According to r2SCAN+rVV10, K₂BaTe₂ [C2/m] has a theoretical band gap of 2.5 eV.
According to DD-r2SCANH, Na₃Sc₂O₄F [R3̄m] has a theoretical band gap of 7.7 eV.
At the HSE06+D3 level, Cs₃Cd₂Cl₇ [I4/mmm] shows a theoretical band gap of 3.9 eV. In the lab, Cs3Cd2Cl7 (Ruddlesden-Popper n=2, I4/mmm) shows an optical gap of 4.7 eV (nanostructure, diffuse reflectance UV-vis).
According to r2SCAN, GdNpO₄ [P4/mmm] has a theoretical band gap of 0.4 eV.
According to HSE06, LiTl2InCl6 [I4/m] has a theoretical band gap of 4.2 eV.
At the r2SCAN+rVV10 level, 3R-LaCuO₂ shows a theoretical band gap of 2.7 eV.
At the HSE06 level, NaGe₂N₃ [Cm] shows a theoretical band gap of 3.7 eV.
According to HSE06, Li₅Pb₂Cl₁₃ [P1̄] has a theoretical band gap of 2.4 eV.
At the HSE06+D3 level, WSeBr [F4̄3m] shows a theoretical band gap of 1.9 eV.
At the r2SCAN level, Hg₂AsCl₂ [P2₁/c] shows a theoretical band gap of 1.4 eV.
According to GW (G0W0 from r2SCAN), ThSnF₈ [Pmm2] (start: r²SCAN) has a theoretical band gap of 7.5 eV.
According to r2SCAN, Rh6AgGe3As [P-6m2] has a theoretical band gap of 0.0 eV.
At the r2SCAN level, Y₅Pd₂Cd [I4/mcm] shows a theoretical band gap of 0.0 eV.
At the HSE06 level, LiAlO₂ [R3̄m] shows a theoretical band gap of 8.1 eV.
At the r2SCAN level, ZnSiAs₂ [R3m] shows a theoretical band gap of 0.0 eV. Measurements on ZnSiAs2 (I-42d) find a band gap of 1.7 eV.
At the r2SCAN+U level, NiScF7 [P21] shows a theoretical band gap of 1.6 eV.